{"compound": "Al₂GaP₃(112̄0)", "space_group": "#156", "system": "7.7 Å film", "method": "HSE06 hybrid DFT", "E_vac − E_CBM [eV]": 4.10}
{"compound": "Ga₂SeS", "space_group": "#12", "system": "two-dimensional structure, 2 layers", "method": "DFT-LDA", "harmonic average of the effective mass of holes over crystal directions [m0]": 2.884}
{"compound": "TlPd₅As", "space_group": "#123", "system": "neutral thallium antisite on the palladium site (12-fold site), 28-atom cell, from the pure elements", "method": "PET-MAD-S 1.6 (machine-learned potential)", "defect formation energy [eV]": 1.66}
{"compound": "Ruddlesden-Popper Ba2PbO4", "space_group": "I4/mmm", "system": "(001) surface, 6.6 Å film", "method": "DFT (PBEsol)", "surface energy [J m-2]": 0.60}
{"compound": "InTlLi₅(112̄0)", "space_group": "#160", "system": "4.6 Å film", "method": "r2SCAN meta-GGA", "remark": "doubtful", "N(E) within ~0.2 eV of EF [states/eV per atom]": 0.453}
{"compound": "AgCl", "space_group": "R-3m", "system": "S substituting for Cl, under -3% of biaxial strain in the (111) plane, 6.25% S", "method": "revTPSS", "computed largest spacing between adjacent energy levels near the Fermi level [eV]": 0.848, "computed E_gap (HOMO-LUMO) [eV]": 0.000, "experiment": "undoped AgCl (Fm-3m): band gap = 3.0 eV"}
{"compound": "Mg2ZnO3", "space_group": "C2/m", "system": "(001) surface, 17.0 Å film", "method": "vdW-DF-C09", "remark": "doubtful: it includes the strain energy of another functional's geometry", "surface energy [J m-2]": 1.88}
{"compound": "coccinite (HgI₂)", "system": "two-dimensional structure, 2 layers", "method": "DFT-LDA", "computed VBM–CBM gap [eV]": 1.41, "experiment": "bulk HgI2 (tetragonal, P42/nmc): band gap = 2.13 eV (298 K)"}
{"compound": "Nb₂TaC₃(001)", "space_group": "#71", "system": "9.5 Å film", "method": "DFT (PBE)", "electron work function [eV]": 3.77}
{"compound": "Au₃Rb₂KSb₂", "space_group": "#166", "system": "neutral vacant rubidium site, 32-atom cell", "method": "DFT (PBEsol)", "average outward displacement of the defect's nearest neighbors [Å]": -0.096, "largest displacement of a host atom [Å]": 0.491}
{"compound": "Sn₂GeTe₅Se", "system": "two-dimensional structure", "method": "PBE+D3(BJ)", "remark": "doubtful: it includes the strain energy of another functional's geometry", "alloy formation energy referenced to the corresponding Sn₂GeSe₆ and Sn₂GeTe₆ sheets [meV/atom]": 16.83}
{"compound": "zinc blende GaAs(110)", "system": "18.4 Å film", "method": "r2SCAN meta-GGA", "mean distance to the closest neighbouring atom [Å]": 2.443, "geometric slab thickness excluding atomic radii [Å]": 16.51, "minimum atomic pair distance r_min [Å]": 2.420}
{"compound": "NiW₂(100)", "space_group": "#139", "system": "8.0 Å film", "method": "RPBE", "electron work function [eV]": 4.01}
{"compound": "Li2AuGa", "space_group": "F-43m", "method": "LAK", "N(E) within ~0.4 eV of EF [states/eV per atom]": 0.287}
{"compound": "GaInP₂(100)", "space_group": "#31", "system": "6.0 Å film", "method": "PBEsol+D3(BJ)", "remark": "doubtful: it includes the strain energy of another functional's geometry", "surface energy [J m-2]": 1.07}
{"compound": "In2GaS4", "space_group": "P3m1", "system": "sheet, 2 layers", "method": "PBE+D3(BJ)", "computed VBM–CBM gap [eV]": 0.00}
{"compound": "Al₂CaGe₂(101̄1)", "space_group": "#164", "system": "6.5 Å film", "method": "DFT (PBE)", "ionisation energy [eV]": 4.21}
{"compound": "Zn3S2Se", "space_group": "Imm2", "system": "(010) surface, 5.8 Å film", "method": "DFT (PBEsol)", "ionisation energy [eV]": 5.69}
{"compound": "Cd4ZnTe5", "space_group": "Imm2", "method": "bond-order (force field)", "remark": "without LO-TO splitting", "top zone-centre optical mode [cm^-1]": 230}
{"compound": "BaPSe₃(010)", "space_group": "#14", "system": "8.1 Å film", "method": "HSE06@PBE", "remark": "doubtful: the step to a band edge, which was taken from another method's bands, may not hold here", "computed VBM–CBM gap [eV]": 0.30}
{"compound": "HfTaSe4", "space_group": "P-3m1", "system": "neutral Ta vacancy, 24-atom cell", "method": "r2SCAN+D3(BJ)", "average outward displacement of the defect's nearest neighbors [Å]": -0.030, "largest displacement of a host atom [Å]": 0.107}
{"compound": "SrCaSbI", "space_group": "P4/mmm", "system": "(110) surface, 16.5 Å film", "method": "PBE+D4", "computed minimum direct band gap [eV]": 0.255}
{"compound": "Ga₅Al₃N₈", "space_group": "#119", "method": "PET-MAD-S 1.6 (machine-learned potential)", "volume [Å³/atom]": 11.0}
{"compound": "Pd", "system": "film with its surfaces parallel to the (111) planes, about 13 Å thick, with Ru for the outermost Pd", "method": "DFT (PBEsol)", "mean distance to the closest neighbouring atom [Å]": 2.672, "vertical height h between the lowest and highest atoms [Å]": 10.99, "distance from a substituent to the closest unsubstituted atom of the slab [Å]": 2.637}
{"compound": "W2MoSi6", "space_group": "C2/m", "system": "(100) surface, 11.7 Å film", "method": "DFT (PBEsol)", "surface energy [J m-2]": 2.77}
{"compound": "Th₃Na(111)", "space_group": "#221", "system": "8.6 Å film", "method": "r2SCAN+SOC", "surface energy [J m-2]": 0.94}
{"compound": "YLuO₃", "space_group": "#156", "system": "substitutional zirconium on the lutetium site, under +1% of biaxial strain in the (0001) plane, 1 in 6", "method": "PET-OMat-S+D3(BJ) (machine-learned potential)", "substitutional energy [eV]": 1.67}
{"compound": "TiAu4", "space_group": "I4/m", "system": "Ta substituting for Ti, 25% Ta", "method": "DFT-LDA", "a-axis length [Å]": 6.387, "c-axis length [Å]": 3.992, "avg. dopant–NN distance (12 neighbors) [Å]": 2.836, "ΔV/V (per-atom volumes) [%]": 0.668}
{"compound": "InSc₂Y₃P₆", "space_group": "#156", "method": "r2SCAN meta-GGA", "N(E) within ~0.4 eV of EF [states/eV per atom]": 0.114}
{"compound": "AlGaSb₂(010)", "space_group": "#8", "system": "4.4 Å film", "method": "DFT-LDA", "E_vac − E_CBM [eV]": 3.85}
{"compound": "Bi₃SbTe₆", "system": "neutral vacant tellurium site (site 1 of 6) in a sheet, 20-atom cell", "method": "PBEsol+D3", "E_vac − E_CBM [eV]": 4.45}
{"compound": "Ge₃Si₃N₈", "space_group": "#9", "system": "neutral silicon antisite on the germanium site (site 1 of 3), 28-atom cell, from the pure elements", "method": "SCAN", "remark": "doubtful: it includes the strain energy of another functional's geometry", "defect formation energy [eV]": -2.42}